{"compound": "WMoRuRh", "space_group": "P4/mmm", "system": "4 + 4 superlattice", "method": "PBEsol", "formation enthalpy [eV atom⁻¹]": -0.07}
{"compound": "CuAsSe", "space_group": "Pnma", "expt.": "CuAsSe (Pbcn): volume = 21.29 Å³/atom (diffraction)", "method": "PBEsol", "volume [Å3/atom]": 21.1}
{"compound": "SnCeO₄", "space_group": "R-3m", "system": "(2+2) SL", "method": "PET-OMat-S (machine-learned potential)", "B0 [GPa]": 175}
{"compound": "A15 PdTi₃", "method": "PBEsol", "volume [Å3/atom]": 15.6}
{"compound": "Ir₇Ni₄Co", "space_group": "Cmmm", "method": "PBEsol", "theoretical energy gap [eV]": 0.00}
{"compound": "Au2Ga", "space_group": "Pnma", "method": "r2SCAN", "remark": "doubtful: the cells may differ in a second way, such as a distortion that only some of them made, so their differences needn't come from the stated change", "electronic DOS in a window of about ±0.4 eV centered on the Fermi energy [states/eV per atom]": 0.252}
{"compound": "Pt₃Ni₃Mo₂", "space_group": "R-3m", "system": "(1+1) SL", "method": "HSE06", "remark": "doubtful", "largest local magnetic moment (spin contribution) [μ_B]": 1.861}
{"compound": "AgTi₄", "space_group": "I4/mmm", "method": "PBEsol", "volume [Å3/atom]": 16.6}
{"compound": "Al₂Rb₂AsP", "space_group": "P2/m", "system": "(1+1) SL", "method": "PBEsol", "theoretical energy gap [eV]": 0.53}
{"compound": "BaZnO2", "space_group": "R-3m", "method": "HSE06", "strong-absorption onset (α = 10 μm⁻¹) [eV]": 4.776, "optical reflectivity at a wavelength of 589 nm [%]": 8.053, "refractive index n (λ = 589 nm)": 1.792, "k at 589 nm": 0.000, "refractive index n (λ = 193 nm)": 2.053, "k at 193 nm": 0.540}
{"compound": "LaFI₂", "system": "2D sheet, two monolayers stacked with a 180° twist, iodine above lanthanum", "method": "HSE06+D3", "theoretical energy gap [eV]": 3.81}
{"compound": "CsRbCu2SSe", "space_group": "Amm2", "system": "1 + 1 superlattice", "method": "PBE0", "theoretical energy gap [eV]": 3.37}
{"compound": "2H delafossite AlAgO₂", "method": "LDA", "remark": "doubtful: it includes the strain energy of another functional's geometry", "formation enthalpy [eV atom⁻¹]": -2.25}
{"compound": "Ta4V2FeRu", "space_group": "P4/mmm", "system": "1 + 1 superlattice", "method": "WC", "total magnetic moment per atom [μB/atom]": 0.04}
{"compound": "Ag2AlFeCl6I2", "space_group": "P1", "system": "1 + 1 superlattice", "method": "r2SCAN", "total magnetic moment per atom [μB/atom]": 0.42}
{"compound": "CrB-type VB", "space_group": "Cmcm", "expt.": "volume = 9.43 Å³/atom (diffraction)", "method": "PBEsol", "volume [Å3/atom]": 8.9}
{"compound": "GaAlTa₂Nb₂", "space_group": "P-3m1", "system": "(2+2) SL", "method": "PBEsol", "volume [Å3/atom]": 16.6}
{"compound": "ScRbSeS", "space_group": "Pm", "system": "(1+1) SL", "method": "r2SCAN", "remark": "doubtful", "directional harmonic mean hole mass ⟨1/mh*⟩⁻¹ [m_0]": 0.514}
{"compound": "InAu2Bi", "space_group": "Amm2", "method": "HSE06", "electronic DOS in a window of about ±0.4 eV centered on the Fermi energy [states/eV per atom]": 0.343}
{"compound": "In₂Co", "space_group": "I4/mcm", "method": "MACE-MPA-0 (machine-learned potential)", "C44 [GPa]": 37.32, "maximum zone-centre vibrational frequency of the computational cell [cm⁻¹]": 193.6, "Poisson's ratio (Hill)": 0.251, "longitudinal acoustic velocity (polycrystalline average) [km/s]": 3.918, "polycrystalline shear wave velocity [km/s]": 2.261, "Debye temperature derived from elastic moduli [K]": 280.3}
{"compound": "K₆OSeS", "space_group": "P-3m1", "system": "(2+2) SL", "method": "r2SCAN", "remark": "doubtful", "directional harmonic mean hole mass ⟨1/mh*⟩⁻¹ [m_0]": 2.252}
{"compound": "AlHfTi₆", "space_group": "P-6m2", "system": "(1+1) SL", "method": "PBEsol", "formation enthalpy [eV atom⁻¹]": -0.07}
{"compound": "Na2Cu2BrClI2", "space_group": "P3m1", "system": "2 + 2 superlattice", "method": "r2SCAN+D4", "directional harmonic mean hole mass ⟨1/mh*⟩⁻¹ [m_0]": 0.813}
{"compound": "PtNiNb₂Ge₂", "space_group": "Pmc2₁", "system": "(1+1) SL", "method": "PET-OMat-S (machine-learned potential)", "GH [GPa]": 80.26, "Young's modulus (Voigt–Reuss–Hill average) [GPa]": 211.5, "maximum zone-centre vibrational frequency of the computational cell [cm⁻¹]": 272.4, "Poisson's ratio (Hill)": 0.317, "longitudinal acoustic velocity (polycrystalline average) [km/s]": 5.340, "polycrystalline shear wave velocity [km/s]": 2.762}
{"compound": "LiBC", "space_group": "P63/mmc", "method": "r2SCAN", "conduction-band effective mass [m_0]": 0.20}
{"compound": "RhAuCd2In2", "space_group": "P4/mmm", "system": "4 + 4 superlattice", "method": "PBEsol", "electronic DOS in a window of about ±0.4 eV centered on the Fermi energy [states/eV per atom]": 0.425}
{"compound": "Al₈Fe₂CoMn", "space_group": "P4/mmm", "system": "(2+2) SL", "method": "PBEsol", "total magnetic moment per atom [μB/atom]": 0.11}
{"compound": "Pt₃Rb₂Se₄", "space_group": "Fmmm", "method": "GW (G0W0@PBE)", "theoretical energy gap [eV]": 1.85}
{"compound": "CsSbS2", "space_group": "R3m", "method": "PBEsol", "conduction-band effective mass [m_0]": 0.22}
{"compound": "YScTi4Co2", "space_group": "Pm", "system": "1 + 1 superlattice", "method": "MS-PBEl", "electronic DOS in a window of about ±0.4 eV centered on the Fermi energy [states/eV per atom]": 1.235}
{"compound": "Ag₂AuS₂", "space_group": "I4/mmm", "method": "AM05", "electronic DOS in a window of about ±0.4 eV centered on the Fermi energy [states/eV per atom]": 0.204}
{"compound": "AlScSb₂", "space_group": "P6₃mc", "method": "SevenNet-0 (machine-learned potential)", "volume [Å3/atom]": 28.0}